Simulation summary

## Ca4PAsI2 in C2/m
PBE results
atomic volume: 30.8 Å³/atom

## MgGeAs2 in Pna21
PBEsol results
atomic volume: 24.7 Å³/atom

## HfTi2TaNb2N6 in Pmm2
r2SCAN results
atomic volume: 10.5 Å³/atom

## tetragonal Ba122
PBE results
remark: doubtful
atomic volume: 20.0 Å³/atom
experiment: volume 20.43 Å³/atom (293 K, diffraction)

## NiTi in P21/m
PBEsol results
atomic volume: 13.2 Å³/atom
experiment: volume 13.69 Å³/atom (diffraction)

## PbSnI6 in R3
rev-vdW-DF2 results
atomic volume: 41.8 Å³/atom

## arsenopyrite-type RuSbTe
SevenNet-l3i5 (machine-learned potential) results
atomic volume: 22.7 Å³/atom

## CdSnHg2TeS3 in I4/mmm
PBE results
atomic volume: 24.5 Å³/atom